First-principles data

With r²SCAN, we obtain for a gallium atom occupying a zinc lattice site (Ga_Zn) in tetragonal TaIrRhZn (space group I-4m2) (with 12.5% gallium) a lattice parameter a of 4.085 Å, a c of 7.040 Å, a mean dopant–neighbour distance over the 12 closest atoms of 2.764 Å and a relative change in mean atomic volume of 0.110 %.
Calculations on an iron atom occupying an indium lattice site (Fe_In) (next to 2 P and 2 Sb) in orthorhombic ordered InP0.75Sb0.25 (space group Pmm2) (1 of 16 replaced) with r²SCAN yield a lattice parameter a of 4.174 Å, a b of 8.554 Å, a c of 6.112 Å, a mean dopant–neighbour distance over the 4 closest atoms of 2.469 Å and a relative change in mean atomic volume of -2.135 %.
Calculations on a platinum atom occupying a manganese lattice site (Pt_Mn) in orthorhombic MgMn2O4 (magnesium manganite) (space group Fddd) (1 of 8 replaced) with r²SCAN yield a lattice parameter a of 8.095 Å, a b of 8.156 Å, a c of 9.365 Å, a mean dopant–neighbour distance over the 4 closest atoms of 2.041 Å and a relative change in mean atomic volume of 1.727 %.
With r²SCAN, we obtain for Bi substituting for Nb in Nb4O5 (space group P42/nmc) (1 in 16) a lattice parameter a of 6.712 Å, a c of 4.886 Å, a mean dopant–neighbour distance over the 5 closest atoms of 2.388 Å and a relative change in mean atomic volume of 3.101 %.
Experimentally, TiAl2 (Cmmm) has a = 3.959, b = 12.094 Å (diffraction, on the paper's own axes). With r²SCAN, we obtain for TiAl2 (space group Cmmm) a lattice parameter a of 3.915 Å, a b of 12.09 Å and a c of 3.980 Å.
In experiments on LaFeO3 (Pnma), a = 5.56, b = 7.851, c = 5.555 Å (295 K, powder XRD, on the paper's own axes). Calculations on lanthanum ferrite perovskite (space group Pnma) with r²SCAN yield a lattice parameter a of 5.605 Å, a b of 7.882 Å and a c of 5.565 Å.
Calculations on Sc3Zn2Ga (space group P-3m1) with r²SCAN yield a lattice parameter a of 4.710 Å, a c of 5.778 Å, a density ρ of 5.016 g/cm3, a mean distance to the closest neighbouring atom of 2.837 Å and a minimum distance between any two atoms of 2.821 Å.
With GGA-PBEsol, we obtain for a two-dimensional structure of Sb2S3 (antimony trisulfide) a lattice parameter a of 3.808 Å, a b of 10.74 Å, a mean distance to the closest neighbouring atom of 2.510 Å, a thickness excluding van der Waals radii of 4.960 Å and a nearest-neighbor distance averaged over S atoms of 2.523 Å.
With r²SCAN, we obtain for monoclinic Ca3Cu2Al7 (space group C2/m) a lattice parameter a of 9.625 Å, a b of 5.553 Å, a c of 9.133 Å, a density ρ of 3.169 g/cm3, a mean distance to the closest neighbouring atom of 2.724 Å and an angle β between the conventional lattice vectors a and c of 110.5 °.
With GGA-PBEsol, we obtain for a zinc atom occupying a palladium lattice site (Zn_Pd) (site 3 of 3) in trigonal Co4Pd3Ni3 (space group P3m1) (with 11.1% zinc) a lattice parameter a of 2.573 Å, a c of 20.59 Å, a mean dopant–neighbour distance over the 12 closest atoms of 2.639 Å and a relative change in mean atomic volume of -0.580 %.
Calculations on hexagonal Ti2CuAl3 (space group P6_3/mmc) with r²SCAN yield a lattice parameter a of 5.154 Å, a c of 7.874 Å, a density ρ of 4.404 g/cm3, a mean distance to the closest neighbouring atom of 2.595 Å and a minimum distance between any two atoms of 2.482 Å.
Calculations on Au substituting for Ag (site 1 of 2) in Ag3PSe4 (space group Pmn21) (8.33% Au) with r²SCAN yield a lattice parameter a of 7.930 Å, a b of 7.350 Å, a c of 6.679 Å, a mean dopant–neighbour distance over the 6 closest atoms of 2.814 Å and a relative change in mean atomic volume of -0.214 %.